First-principles data

1. rock-salt BaO [Fm-3m, No. 225]: LAK calculated bandgap energy 2.42 eV; vs measured: band gap 4.2 eV (single crystal)
2. Al2AgCuC2O2Cl8 [P1, No. 1], ε_[010] = -1.5%, uniaxial: r²SCAN+D3(BJ) calculated minimum vertical band gap 3.944 eV
3. barium iridium nickel oxide (Ba2IrNiO6) [I4/mmm, No. 139], constrained to the Sr2IrNiO6 lattice: DFT (r2SCAN) largest atomic spin magnetic moment 1.768 μ_B
4. CaPtBi2 intermetallic [P-6m2, No. 187]: WC (remark: doubtful: it includes the strain energy of another functional's geometry) mixing enthalpy with respect to P63/mmc CaBi and P63/mmc PtBi 163.9 meV atom⁻¹
5. In5N2P2As [R3m], +2.4% biaxial strain in the (0001) plane: DFT-PBEsol lowest ω_opt(Γ) (< 0 if imaginary) 33.15 cm⁻¹
6. indium gallium arsenide (In4GaAs5) [Imm2, No. 44], constrained to the In4GaP5 lattice: HISS calculated bandgap energy 1.47 eV; vs measured: In0.8Ga0.2As (alloy, zinc blende, F-43m): band gap 0.56 eV (film, 77 K, photoluminescence)
7. magnesium mercury selenide (MgHgSe2) [R3m, No. 160]: DD-PBE0+SOC calculated minimum vertical band gap 0.935 eV
8. Mg2HfTiN4 [P2/m]: WC (remark: doubtful: it includes the strain energy of another functional's geometry) ΔH_f -1.76 eV atom⁻¹
9. HfZr2MoN4 [Pmmm]: DFT-PBEsol electronic density of states near the Fermi level (within about 0.2 eV) 0.384 states/eV per atom
10. Al3RhGa2 intermetallic [Immm, No. 71]: r²SCAN+rVV10 average volume per atom 15.8 A^3/atom
11. BeSe [P-3m1]: HSE06+D3(BJ) (remark: doubtful: it includes the strain energy of another functional's geometry) ΔH_f -0.81 eV atom⁻¹
12. Hf3Si2 [P4/mbm], +1% biaxial strain in the (001) plane: vdW-DF-cx electronic density of states near the Fermi level (within about 0.2 eV) 0.700 states/eV per atom, energy difference ΔE with respect to the unstrained lattice 2.484 meV atom⁻¹, average in-plane normal stress (+ tensile, − compressive) 2.275 GPa
13. barium iridium zinc oxide (Ba2IrZnO6) [Fm-3m, No. 225]: MACE-MPA-0 (machine-learned potential) (remark: not the ground state) average volume per atom 13.9 A^3/atom
14. In2Al2N3As [R3m]: DFT (r2SCAN) ΔH_f -0.54 eV atom⁻¹
15. palladium nickel germanide (PdNiGe2) [Pmc21, No. 26], constrained to the CoNiGe2 lattice: DFT-PBEsol λ_ep 0.223, conduction-electron mean free path at 300 K 14.31 nm
16. copper aluminum gallium oxide (CuAl3Ga2O8) [Imm2, No. 44]: DFT (r2SCAN) calculated bandgap energy 0.46 eV